Calculated properties

PBE gives Nb3MoS8 in No. 8 a density of states within about 0.4 eV of the Fermi level of 0.514 states/eV per atom.

PBE gives cubic perovskite SrNbO3 in No. 221 (uniaxial strain ε = -1% along [110]) a lowest optical phonon at the zone centre (negative if imaginary) of 79.84 cm⁻¹.

PBEsol+SOC predicts that ordered Cd0.5Zn0.5O in No. 115 (+0.5% equibiaxial strain in (100)) has a calculated band gap of 0.00 eV.

PET-OMat-S (machine-learned potential) predicts that ordered Cd0.5Hg0.5Te in No. 160 (uniaxial strain ε = -1% along [1-100]) has an energy relative to the unstrained cell of 0.429 meV/atom and a uniaxial stress, positive in tension of -0.374 GPa.

r2SCAN predicts that LuPb2AsO6 in No. 123 has a formation energy of -1.75 eV per atom.

PBEsol predicts that Li2PtGa in No. 216 has a lattice constant a of 6.016 Å, a density of 8.501 g/cm³ and a mean distance to the nearest neighbour of 2.605 Å. Measurements on it find a = 6.069 Å (diffraction).

GW (G0W0 from PBE) predicts that wurtzite aluminum antimonide has a calculated band gap of 1.57 eV. Experimentally, AlSb (F-43m) has a band gap of 1.65 eV (300 K).

r2SCAN gives Ti8CN3 in No. 21 (+3.6% equibiaxial strain in (001)) a density of states within about 0.4 eV of the Fermi level of 0.495 states/eV per atom, an energy relative to the unstrained cell of 30.19 meV/atom and a mean in-plane stress, positive in tension of 10.22 GPa.

revPBE predicts that SiO2 in P6222 has a calculated band gap of 5.75 eV. Experiment gives SiO2 (quartz, P3121) a band gap of 9.0 eV (approximate).

rev-vdW-DF2 gives WPtTe4 in No. 187 (4 GPa) a lattice constant a of 3.557 Å, a lattice constant c of 13.01 Å, a density of 10.36 g/cm³, a mean distance to the nearest neighbour of 2.716 Å and a mean distance from the Pt site to its 6 nearest neighbours of 2.703 Å.

PBEsol predicts that BaHfC2 in R3m (remark: doubtful) has a density of states within about 0.2 eV of the Fermi level of 0.644 states/eV per atom.

PBEsol predicts that Ta2NbC3 in P-6m2 (-2% uniaxial strain along [0001]) (remark: doubtful: the k-mesh, or the interpolation on it, may be too coarse) has an energy relative to the unstrained cell of 10.37 meV/atom and a uniaxial stress, positive in tension of -14.32 GPa.

r2SCAN gives TiSi2C3 in No. 119 (-1% equibiaxial strain in (001)) a calculated smallest direct gap of 1.102 eV.

LDA+U gives Cu2CoMnO4 in No. 119 (+1% equibiaxial strain in (001)) a net magnetic moment of 0.92 μB per atom.

PBE gives InSi2TaO8 in No. 119 a hole mass (harmonic mean over directions) of 2.622 m_e.

PBE gives vacancy-ordered double perovskite cesium hexachlorogermanate a lowest optical phonon at the zone centre (negative if imaginary) of 42.97 cm⁻¹, a mean electronic relative permittivity of 2.741, a long-wavelength refractive index (mean over directions) of 1.655 and a birefringence (extraordinary less ordinary index) of 0.000. In experiments on it, the refractive index is 1.68 (I1_1, at 589 nm).

PBE predicts that CaPdF6 in No. 148 (ε_biax = -3% in the (0001) plane, all other strains zero) has a calculated band gap of 2.22 eV.

MACE-MPA-0 (machine-learned potential) predicts that ordered LiTa0.5Nb0.5O3 in No. 8 has a lowest optical phonon at the zone centre (negative if imaginary) of 32.66 cm⁻¹.

AM05 predicts that an isolated sheet of CuSbBr4 has a hole mass (harmonic mean over directions) of 1.067 m_e.

r2SCAN gives ordered Ta0.5Nb0.5P in No. 44 a volume of 15.9 Å³ per atom.

PBE gives Fe5Pt2Ni3 in No. 10 (12 GPa) a density of states within about 0.2 eV of the Fermi level of 0.628 states/eV per atom, a spin polarisation near the Fermi level of -26.68 % and a largest spin moment on one atom of 2.595 μB.

PBE gives vanadium dioxide in No. 136 (constrained to the NbO2 lattice) a density of states within about 0.2 eV of the Fermi level of 0.651 states/eV per atom and a spin polarisation near the Fermi level of 99.81 %.

r2SCAN gives phosgenite-type Pb2CO3Br2 (2.5 GPa) a change in volume of -4.882 %.

PBEsol predicts that WMo5N6 in No. 12 (uniaxial strain ε = -1% along [010]) has a density of states within about 0.4 eV of the Fermi level of 0.460 states/eV per atom, an energy relative to the unstrained cell of 1.546 meV/atom and a uniaxial stress, positive in tension of -5.062 GPa.

PBE gives Fe2Co3Pd3 in No. 69 a net magnetic moment of 1.50 μB per atom.

PBEsol gives ordered Mg0.25Cd0.5Hg0.25Te in No. 6 a hole mass (harmonic mean over directions) of 0.174 m_e.

PET-OMat-S (machine-learned potential) predicts that Ti2Mo2CN in Imm2 has a volume of 12.7 Å³ per atom.

PBE gives tetragonal strontium stannate in No. 140 a calculated band gap of 1.89 eV. Experiment gives SrSnO3 (perovskite, Pnma) an optical gap of 4.06 eV.

PBEsol gives CrFe2Co in No. 139 (remark: doubtful) a density of states within about 0.2 eV of the Fermi level of 1.294 states/eV per atom, a mean Fermi velocity of 2.347 10⁵ m/s, a spin polarisation near the Fermi level of 5.56 %, a largest spin moment on one atom of 1.287 μB, a Drude plasma energy (mean over directions) of 5.123 eV and a Drude plasma energy (in the basal plane) of 5.120 eV.

HSE06@PBE predicts that GeSi5C6 in P3m1 has a calculated band gap of 2.65 eV.

SCAN predicts that NbMo3 in No. 65 (uniaxial strain ε = -1% along [010]) has a density of states within about 0.2 eV of the Fermi level of 0.475 states/eV per atom and a mean Fermi velocity of 7.443 10⁵ m/s.

HSE06 predicts that ordered Mg0.6Zn0.4O in No. 71 has a calculated smallest direct gap of 4.543 eV.